DFT results

At the hybrid DFT (HSE06) level, CoRh2Zn (P4/mmm) shows a calculated band gap of 0.00 eV.

At the DFT-PBEsol level, In2NP (Pmm2) shows a calculated band gap of 0.00 eV.

According to EV93, thortveitite (scandium disilicate) (at 12 GPa) has a calculated band gap of 4.87 eV.

According to hybrid DFT (HSE06), α-PbO2-type SnO2 (Pbcn) (+5.4% shear strain between [010] and [100]) has a calculated band gap of 3.06 eV. In the lab, SnO2 (Pbcn) shows a band gap of 3.74 eV (film, optical transmission).

At the r2SCAN+rVV10 level, Ti4NiAg (P4/mmm) (on the lattice of Ti4NiCu) shows a calculated band gap of 0.00 eV.

At the TPSSh level, HgZnCdSe3 (Cc) (-2% uniaxial strain along [010]) shows a calculated band gap of 0.94 eV.

According to hybrid DFT (HSE06), Ga3B2P3Sb2 (R3m) (+0.5% biaxial strain in the (0001) plane) has a calculated band gap of 0.00 eV.

According to PBEsol+D3(BJ), In4Al3N7 (R3m) has a calculated band gap of 0.49 eV.